SrCu$_{2}$O$_{3}$ (strontium copper oxide) in #59
functional: PBEsol
volume: 13 Å3/atom

B2 CaCd
functional: revPBE
volume: 30 Å3/atom

Ca-Li-Al compound Ca$_{4}$Li$_{5}$Al$_{3}$ in #10
functional: SevenNet-0 (machine-learned potential)
volume: 24 Å3/atom

CdBe$_{4}$Se$_{5}$ (cadmium beryllium selenide) in #119
functional: MACE-MPA-0+D3(BJ) (machine-learned potential)
volume: 19 Å3/atom

Ru-Pt compound Ru$_{3}$Pt in #221
functional: PET-OMat-S (machine-learned potential)
volume: 14 Å3/atom

Os-Pt compound OsPt$_{4}$ in #166
functional: MACE-MPA-0 (machine-learned potential)
volume: 15 Å3/atom

MnP-type ZrTe in #62
functional: PBE
volume: 25 Å3/atom
measured: volume = 24.20 Å³/atom (293 K, diffraction)

Gd$_{8}$O$_{8}$Se$_{3}$S in #164
functional: PBE
volume: 18 Å3/atom

InGa$_{3}$As$_{3}$Sb in #8
functional: PET-OMAD-S (machine-learned potential)
volume: 26 Å3/atom

In$_{2}$AsSb in #156
functional: PET-OMat-S+D3(BJ) (machine-learned potential)
volume: 32 Å3/atom

TiNbSi$_{4}$ (titanium niobium silicide) in #22
functional: PET-OMat-S (machine-learned potential)
volume: 15 Å3/atom

Ta5Sb4 in I4/m
functional: PET-OMAD-S (machine-learned potential)
volume: 21 Å3/atom
measured: volume = 20.62 Å³/atom (293 K, diffraction)

Ga$_{2}$AlBN$_{2}$P$_{2}$ in #6
functional: WC
volume: 14 Å3/atom

In$_{5}$Al$_{3}$As$_{2}$Sb$_{6}$ in #6
functional: PET-OMat-S (machine-learned potential)
volume: 32 Å3/atom

RbAlHf$_{2}$S$_{5}$O in #38
functional: LDA
volume: 22 Å3/atom

NbSe2 in P63/mmc
functional: PBE+D3(BJ)
volume: 21 Å3/atom
measured: volume = 21.44 Å³/atom (diffraction)